First-principles data

orthorhombic magnesium zinc oxide (Mg3Zn4O7) (space group Imm2), +2.25% shear, axes [010] and [100] / PBEsol / hole effective mass m_h* harmonically averaged over directions: 0.772 m0 / energy relative to the unstrained structure: 0.365 meV per atom / shear stress: 0.432 GPa
Mn2CoPtNi12 (space group I4/mmm) / PBE / net spin moment: 1.01 Bohr magnetons per atom
rhombohedral Ge3Si3N8 (space group R3), +1.5% shear, axes [0001] and [11-20] / PET-OMat-S (machine-learned potential) / energy relative to the unstrained structure: 0.832 meV per atom / shear stress: 1.654 GPa
matlockite (PbFCl) (space group P4/nmm), -0.75% (001) biaxial strain / PBEsol / strain component in the direction normal to (001): 0.966 %
Li4TeSeO8 (space group Amm2), -3% biaxial strain in the (001) plane / PBEsol / largest Se–ligand distance in the first coordination shell: 1.683 Å / strain component in the direction normal to (001): 3.035 %
cubic hafnium niobium carbide (Hf3NbC4) (space group Pm-3m), P = 8 GPa / PET-MAD-S 1.6 (machine-learned potential) / atomic volume: 11.7 Å3/atom
rhombohedral Fe-Co-Ni compound Fe2Co2Ni (space group R3m), uniaxial strain ∥ [11-20]: -1.5% / PBEsol / cell length c: 30.55 Å / D_calc: 8.985 g/cm³ / mean distance to the closest neighbouring atom: 2.423 Å / shortest center-to-vertex distance in the Ni coordination polyhedron: 2.428 Å / largest Ni–ligand distance in the first coordination shell: 2.479 Å / average lateral strain: 0.510 %
Fe2Co4InAl (space group R-3m), +3.6% biaxial strain in the (0001) plane, other dimensions held / SevenNet-l3i5 (machine-learned potential) / energy relative to the unstrained structure: 42.11 meV per atom / average in-plane stress (tensile positive): 13.46 GPa
cubic scandium lead carbide (Sc3PbC) (space group Pm-3m) / LDA / density of states N(E) averaged over approximately E_F ± 0.2 eV: 0.501 states/eV per atom
monoclinic titanium tantalum vanadium carbide (Ti2TaVC4) (space group C2/m) / GFN1-xTB (tight binding) / lowest zone-center optical phonon frequency (negative if imaginary): 192.2 cm-1
cubic cadmium tin oxide (CdSn3O4) (space group Pm-3m) / PBEsol / lowest zone-center optical phonon frequency (negative if imaginary): -320.0 cm-1
rhombohedral Al2NP (space group R3m) / MACE-MPA-0+D3(BJ) (machine-learned potential) / second-order elastic constant C44: 28.94 GPa
rutile germanium dioxide (space group P42/mnm), +4.5% shear, axes [100] and [001] / PBE / lowest zone-center optical phonon frequency (negative if imaginary): 150.3 cm-1
SnGeSeTe, nanosheet / LDA / computed bandgap energy: 0.65 eV
GeSe (germanium selenide), nanosheet, in the GeS lattice / PBE / ionization energy: 4.18 eV
chalcopyrite cadmium germanium phosphide / SevenNet-l3i5 (machine-learned potential) / atomic volume: 23.2 Å3/atom; vs observed: volume 22.15 Å³/atom (diffraction)
Sb2Se2Te, nanosheet / HSE06@PBE / computed minimum vertical band gap: 1.235 eV
monoclinic magnesium nickel oxide (Mg2Ni9O13) (space group C2/m) / r2SCAN / maximum spin magnetic moment on a single atom: 1.530 μ_B
ZrMo2N3 (space group Immm) / r2SCAN / D_calc: 8.221 g/cm³ / mean distance to the closest neighbouring atom: 2.149 Å / cell length a: 3.105 Å / cell length b: 4.366 Å / cell length c: 9.688 Å / mean distance between the molybdenum site and the 6 closest atoms: 2.249 Å
CoFe2Ni (space group Pmm2) / MACE-MPA-0 (machine-learned potential) (remark: without LO-TO splitting) / highest Γ-point phonon frequency: 234 cm-1
Ti3Mo2Cu5 (space group P3m1), at 15 GPa / PBEsol / atomic volume: 12.7 Å3/atom
orthorhombic Sn2Si2Ge3C (space group Fmm2) / PBE / cell length a: 7.849 Å / cell length b: 7.987 Å / cell length c: 11.14 Å / D_calc: 4.980 g/cm³ / mean distance to the closest neighbouring atom: 2.224 Å
cubic Te (tellurium) (space group Pm-3m) / PBEsol / D_calc: 6.770 g/cm³ / mean distance to the closest neighbouring atom: 3.151 Å / cell length a: 3.151 Å / closest interatomic contact involving tellurium: 3.151 Å; vs observed: Te (rhombic (as listed), metallic): density 6.25 g/cm³
monoclinic strontium nickel oxide (Sr3Ni2O5) (space group Cm) / PBE+U / atomic volume: 14.7 Å3/atom